Simulation summary

## ScAl3C3 in P63/mmc
DFT (r2SCAN) results
volume: 11.6 Å^3/atom
measured: volume 11.68 Å³/atom (diffraction)

## ThCuSbSe in P21/c
DFT (r2SCAN) results
mass per unit volume: 8.77 g/cm3
energy above the convex hull of competing phases: 66 meV atom⁻¹
cohesive energy Ec: 4.78 eV/atom
total density of states (TDOS) at EF: 0.02 per eV per atom

## LiO2 in R-3m
r2SCAN+rVV10 results
heat of formation: -1.04 eV/atom

## (110) Ag3CuTeSe surface in I213
r2SCAN+rVV10 results
remark: perhaps lowered by a distortion
surface energy: 0.50 J m-2

## NiSc2SbO6 in P-31m
r2SCAN+U+rVV10 results
computed bandgap: 0.00 eV

## NaInSe2 in R-3m
DD-r2SCANH with spin-orbit coupling results
Eg^dir − Eg (DD-r2SCANH): 0.28 eV

## NaCrTe2 in P-3m1
hybrid DFT (HSE06) results
computed smallest direct gap: 1.46 eV

## HgSe in P-3m1
r2SCAN+D4 results
volume: 28.2 Å^3/atom
measured: HgSe (F-43m): volume 28.15 Å³/atom (diffraction)